| crystal | space group | system | functional | remark | result | lab value |
|---|---|---|---|---|---|---|
| cubic magnesium telluride | #223 | - | r2SCAN meta-GGA | - | net magnetic moment 0.0 μB/atom | - |
| monoclinic Li$_{12}$Mg$_3$Hf$_2$Zr$_7$N$_{18}$ | #12 | (021) surface | r2SCAN meta-GGA | may be polar | surface energy 1.9 J/m2 | - |
| tetragonal Hg$_4$Be$_3$SnTe$_8$ | #81 | (001) surface | r2SCAN+rVV10 | - | surface energy 0.2 J/m2 | - |
| orthorhombic copper indium diselenide | #55 | - | r2SCAN+rVV10 | - | volume 24 Å³/atom | CuInSe2 (I-42d): volume = 24.24 Å³/atom (diffraction) |
| Rb2MgZn2Sn2S8 | C2 | - | r2SCAN meta-GGA | - | formation energy -1.0 eV/atom | - |
| trigonal Li$_2$Pt$_2$Ti$_2$O$_9$ | #165 | face: (0 0 1) | r2SCAN meta-GGA | - | mean surface energy of the equilibrium shape 0.75 J/m²; share of the equilibrium shape on its main form of face 68 %; flatness of the equilibrium shape 4.2; elongation of the equilibrium shape 1; sphericity of the equilibrium shape 0.66; formation energy of a 5 nm particle -1.946 eV per atom | - |
| orthorhombic KLiTa$_4$Te$_3$ | #63 | (010) surface | RPBE | on the K side of (010), next to Li and Te | energy of H2's fragments side by side in RPBE 1.63 eV | - |
| monoclinic Ga$_6$Ge$_2$BiAs$_3$ | #8 | (100) surface | r2SCAN meta-GGA | - | adsorption energy of whole H2O in r2SCAN -0.59 eV | - |